Comparing methods with experiment: lattice constant a

Cs3MnBr5 (I4/mcm). Calculations give 9.66 Å with DFT (r2SCAN). Experiment gives 9.596 Å (295 K, powder X-ray diffraction).

cubic Cs3Sb (Fm-3m). Calculations give 9.044 Å with DFT (PBEsol), 9.22 Å with DFT (r2SCAN) and 9.349 Å with DFT (PBE). Experiment gives 9.128 Å (powder), 9.18 Å (powder, X-ray diffraction) and 9.12 Å (Cu3Al type, completely ordered cell).

Mn2AgO4 (Fd-3m). Calculations give 8.8 Å with PBE+U. Measurements give 8.65 Å.

CdGeP2 chalcopyrite. Calculations give 5.802 Å with DFT (PBE), 5.761 Å with DFT (r2SCAN), 5.756 Å with PBE0, 5.762 Å with hybrid DFT (HSE06), 5.716 Å with DFT (PBEsol), 5.849 Å with revPBE, 5.738 Å with vdW-DF-cx and 5.653 Å with DFT-LDA. Measurements give 5.741 Å, 5.768 Å (chalcopyrite, 298 K), 5.74 Å (chalcopyrite, 298 K) and 5.742 Å (chalcopyrite).

ZrS2 (P-3m1). Calculations give 3.634 Å with PBE+D3(BJ). In the lab it is 3.69 Å (CdI2 type (C6)).

alpha-YSF (P4/nmm). Calculations give 3.777 Å with DFT (r2SCAN), 3.769 Å with hybrid DFT (HSE06) and 3.734 Å with DFT (PBEsol). Measurements give 3.77 Å (α (PbFCl type), X-ray powder diffraction).

Sm2Hf2O7 (Fd-3m). Calculations give 10.65 Å with DFT (PBE). In the lab it is 10.584 Å (polycrystal, 295 K, synchrotron X-ray diffraction).

La3Mn2Sb3O14 (R-3m). Calculations give 7.559 Å with DFT (r2SCAN). Experiment gives 7.539 Å (295 K, X-ray powder diffraction).